First-principles data

formula  symmetry  case  method  remark  result  experiment
Mg2CdCl6  C2/m  -  PBE+D3(BJ)  -  arithmetic mean of the Voigt and Reuss shear moduli 11.65 GPa; VRH-averaged elastic modulus E 29.76 GPa; ν_VRH 0.277  -
ZnSnO₃  No. 12  -  GGA-PBE  -  incompressibility 119 GPa  -
La₂ScAlO₆  No. 148  +1.6% biaxial strain in the (0001) plane  BLYP  -  harmonic mean of the directional hole effective masses 1.026 m0  -
rutile ZnF₂  No. 136  -  revPBE  -  lowest optical phonon frequency at Γ (imaginary shown as negative) 45.00 cm^-1  -
CaNiGeH  P4/nmm  +0.5% biaxial strain in the (100) plane  GGA-PBEsol  -  c 7.599 Å; volumetric mass density 4.822 g/cm^3; mean nearest-neighbor separation 2.304 Å; distance from hydrogen to the closest atom in its first coordination shell 2.286 Å; maximum distance from H to its first-shell neighbors 2.292 Å; strain perpendicular to the (100) plane -0.235 %  unstrained CaNiGeH (P4/nmm): a = 3.999, c = 7.76 Å (diffraction)
hcp Tm  No. 194  -  GGA-PBE  -  total magnetic moment per atom 1.14 μB per atom  saturation moment per atom 7.14 μB (low-temperature saturation magnetization)
MgCd₄ZnTe₆  No. 8  -  r²SCAN  -  average volume per atom 33.8 Å³/atom  -
Sb2S3  -  sheet  LDA  -  electron affinity (EA) 5.16 eV  -
HfTiN  No. 65  -  r²SCAN  -  electronic density of states near the Fermi level (within about 0.2 eV) 0.432 states/eV per atom  -
Mn₂CuAgIn₈  No. 89  -  revTPSS  -  electronic density of states near the Fermi level (within about 0.4 eV) 0.481 states/eV per atom; largest single-site spin moment (m_max) 3.380 Bohr magnetons  -
Al₄Te₂SeS  No. 6  -  PBE+D3(BJ)  -  average of the 4 shortest interatomic distances from the Al site 2.537 Å  -
NaSH  No. 160  -  PBE+D3(BJ)  -  volumetric mass density 1.901 g/cm^3; mean nearest-neighbor separation 1.755 Å; a-axis length 4.400 Å; c 8.758 Å; d_min(Na–any atom) 2.547 Å  NaSH (R-3m): density 1.79 g/cm³ (298 K)
HfZrTi₂O₈  No. 10  -  GGA-PBE  doubtful  harmonic mean of the directional hole effective masses 0.646 m0  -
Si₃Ge₂Sn  No. 44  +0.5% biaxial strain in the (001) plane  GGA-PBE  -  average volume per atom 24.0 Å³/atom  -
MnFe₅  No. 10  -0.5% biaxial strain in the (010) plane  GGA-PBEsol  -  average volume per atom 10.7 Å³/atom  -
Hf₃V₂Se₆Te₄  No. 156  -  vdW-DF  -  electronic density of states near the Fermi level (within about 0.4 eV) 0.417 states/eV per atom; degree of spin polarisation around EF 51.40 %; largest single-site spin moment (m_max) 1.506 Bohr magnetons  -